Simulation summary

Formula  Space group  Case  Method  Remark  Result  lab value
S2 Sn1  -  2D form, parallel-stacked bilayer, S on top of Sn  DFT (LDA)  -  electron affinity χ 5.75 eV  -
Hf2ZrSnH8  R-3m  1 + 1 superlattice  AM05  -  density of electronic states g(E) within roughly 0.4 eV on either side of the Fermi level 0.271 states/eV per atom  -
B2 N1 P1  R3m  -  PET-OMat-S (machine-learned potential)  -  E_form -0.31 eV atom⁻¹  -
Al1 As1 Ga1 N1  P3m1  -  WC  -  density of electronic states g(E) within roughly 0.4 eV on either side of the Fermi level 0.146 states/eV per atom  -
SrBaHf2O6  P4/mmm  -  HSE06@PBE  -  computed bandgap energy 5.51 eV  -
ScSbSe2Te  -  sheet  revTPSS  doubtful  electron affinity χ 4.01 eV  -
Ga3AlSb2As2  Pmm2  2 + 2 superlattice  DFT-PBEsol  -  cell volume per atom 25.6 Å3/atom  -
ordered CuIn0.5Ga0.5O2  P-6m2  2/2 SL  DFT-PBE  doubtful  harmonic average of the effective mass of holes over crystal directions 3.073 m_0  -
Cr1 Fe1 Te2  Pmma  1/1 SL  DFT-PBEsol  not the ground state  cell volume per atom 19.2 Å3/atom  -
Co1 O2  -  2D form  LDA+U  -  maximum local spin moment 1.078 Bohr magnetons  -
wurtzite GaP  P6_3mc  -  GW (G0W0 from PBE)  -  computed bandgap energy 1.91 eV  GaP (wurtzite, P63mc): band gap = 2.13 eV (nanostructure, 4 K)
Pt1 S2  -  2D form, bilayer, parallel stacking, S above subsurface S  PBE+D3(BJ)  -  electron affinity χ 4.71 eV  -
Se1 Te1 W1  -  2D form, bilayer, one layer rotated by 180°, Te directly above Se  CHGNet 0.3.0+D3(BJ) (machine-learned potential)  -  binding energy per unit area between the two layers 0.420 J/m2  -
Bi2 O2 Te1  I4/mmm  -  PBE+D3  -  density of electronic states g(E) within roughly 0.4 eV on either side of the Fermi level 0.062 states/eV per atom  -
TaSnSe2S2  Pm  1 + 1 superlattice  PBE+D3(BJ)  -  density of electronic states g(E) within roughly 0.4 eV on either side of the Fermi level 0.320 states/eV per atom  -
Gd1 O3 Sc1  P-3m1  4/4 SL  B3LYP+D3(BJ)-ATM  -  net magnetic moment μ 1.40 Bohr magnetons per atom  -